At the DFT-r2SCAN level, LaSbAs in P-6m2 (remark: doubtful) shows a mean Fermi velocity of 6.967 10⁵ m/s. At the DFT-HSE06 level, ZrPtCu2 in P4/mmm shows a volume of 15.6 Å³/atom. According to DD-RSH-CAM+SOC, Ag2HgSiS2Se2 in Fmm2 has a calculated smallest direct gap of 1.563 eV. At the DFT-PBEsol level, BaMgH2O2At2 in Cm shows a transverse speed of sound in a polycrystal of 1.101 km/s and an elastic Debye temperature of 129.3 K. At the DSH level, the cesium sodium zinc sulfide CsNaZnS2 in C2/c shows a calculated band gap of 4.60 eV. At the DFT-PBEsol level, the tantalum niobium germanide TaNb2Ge6 in C222 shows a bulk modulus of 161 GPa. According to DFT-PBEsol, Mg2Ge2P3N in C2 has a bulk modulus of 81 GPa. At the MACE-MPA-0 (machine-learned potential) level, Cu2GeS2Se in Imm2 (-0.5% (001) biaxial strain) shows an energy relative to the unstrained cell of 0.231 meV/atom and a mean in-plane stress, positive in tension of -0.374 GPa. At the HSE12 level, intermetallic Sr2PdPt in R3m shows a volume of 34.2 Å³/atom. At the DFT-PBEsol level, intermetallic Ti3MoAl2 in P-3m1 shows a resistivity times mean free path, ρλ (in the basal plane) of 38.77 10⁻¹⁶ Ω m², a resistivity times mean free path, ρλ (along c) of 44.09 10⁻¹⁶ Ω m², a Poisson's ratio (Hill average) of 0.294, a longitudinal speed of sound in a polycrystal of 6.795 km/s, a transverse speed of sound in a polycrystal of 3.671 km/s and an elastic Debye temperature of 487.9 K. According to DFT-HSE06, intermetallic BaPd2Au4 in I4/mmm (remark: doubtful: it includes the strain energy of another functional's geometry) has an energy of formation of -0.42 eV/atom. According to DFT-r2SCAN, intermetallic La2InAl in P4/mmm has a resistivity times mean free path, ρλ (in the basal plane) of 33.83 10⁻¹⁶ Ω m² and a resistivity times mean free path, ρλ (along c) of 32.49 10⁻¹⁶ Ω m². According to DFT-PBEsol, intermetallic La3Ga in I4/mmm has a density of states within about 0.2 eV of the Fermi level of 1.213 states/eV per atom, a mean Fermi velocity of 4.016 10⁵ m/s, a Drude plasma energy (mean over directions) of 4.692 eV, a Drude plasma energy (in the basal plane) of 4.848 eV, a resistivity times mean free path, ρλ (mean over directions) of 10.17 10⁻¹⁶ Ω m² and a resistivity times mean free path, ρλ (in the basal plane) of 9.453 10⁻¹⁶ Ω m². At the r²SCAN+D3(BJ) level, cinnabar (HgS) in P3221 (+2% biaxial strain in the (0001) plane) (remark: without LO-TO splitting) shows a top optical phonon of 342 cm-1. Experiment gives unstrained HgS (P3121) a highest zone-centre phonon of 342 cm⁻¹ (Raman and infrared spectroscopy). At the DFT-r2SCAN level, yttrium niobate (YNbO4) in P2_1/c shows a lowest optical phonon at the zone centre (negative if imaginary) of -154.4 cm⁻¹, a mean electronic relative permittivity of 4.944 and a long-wavelength refractive index (mean over directions) of 2.223. According to DFT-HSE06, the titanium molybdenum boride TiMo3B4 in Pmm2 has a lowest optical phonon at the zone centre (negative if imaginary) of 164.0 cm⁻¹. According to r²SCANh, MgO in Fm-3m has a calculated band gap of 6.55 eV. When it is measured, the band gap is 7.8 eV (direct). According to DFT-r2SCAN, ScAl2BN4 in Pm (remark: doubtful: the cell and its end members may not have kept one structure) has an energy of mixing from ScAl3N4 and ScB3N4 in the Pm structure of 166.5 meV/atom. At the rVV10 level, Ga2Te2S3 in C2/m shows an energy of formation of -0.37 eV/atom. At the N12-SX level, MgCa2F6 in P-31m shows a calculated smallest direct gap of 9.264 eV. According to DFT-PBEsol, Hf4ZnGeC2 in P-6m2 (remark: doubtful: the average over energy may be far from the value at the Fermi level itself, and can even change the other way) has a density of states within about 0.2 eV of the Fermi level of 0.468 states/eV per atom. According to DFT-PBEsol, the indium aluminum phosphide InAl4P5 in I-4 has a lowest optical phonon at the zone centre (negative if imaginary) of 107.2 cm⁻¹, a mean electronic relative permittivity of 8.792, a mean lattice thermal conductivity at 300 K of 23.57 W/(m K), a lattice thermal conductivity across the c axis at 300 K of 24.11 W/(m K), a lattice thermal conductivity along the c axis at 300 K of 22.48 W/(m K) and a mean lattice thermal conductivity at 300 K with a single isotope of each element of 23.60 W/(m K). According to DFT-r2SCAN, hexagonal lanthana in P-3m1 (+0.8% (10-10) biaxial strain) has a volume of 16.5 Å³/atom. In experiments on unstrained La2O3 (Ia-3), the volume is 18.62 Å³/atom (diffraction). According to PET-OMAD-S (machine-learned potential), defect chalcopyrite HgAl2Se4 has an energy of formation of -0.67 eV/atom. At the mBEEF level, MoSTe in F-43m shows a volume of 22.6 Å³/atom. At the rigid-ion Morse (force field) level, Al2ZrO5 in Cmcm shows a bulk modulus of 200 GPa. At the HLE17 level, CrGaNbVO8 in Cm shows a net moment of 0.25 μB/atom. According to PET-OMat-S (machine-learned potential), intermetallic Zn7Rh in Fm-3m has an energy of formation of -0.17 eV/atom. According to DFT-r2SCAN, the mercury zinc telluride HgZnTe2 in P-4m2 has a lowest optical phonon at the zone centre (negative if imaginary) of 16.01 cm⁻¹. According to r²SCAN+rVV10, the mercury tin sulfide HgSnS2 in P6_3mc has a lowest optical phonon at the zone centre (negative if imaginary) of 12.96 cm⁻¹. At the DFT-r2SCAN level, KTlH2Cl4 in I422 shows a hole mass (harmonic mean over directions) of 0.734 m_e. According to PET-OMAD-S (machine-learned potential), the magnesium beryllium phosphide Mg2BeP2 in P3m1 has an energy of formation of -0.49 eV/atom.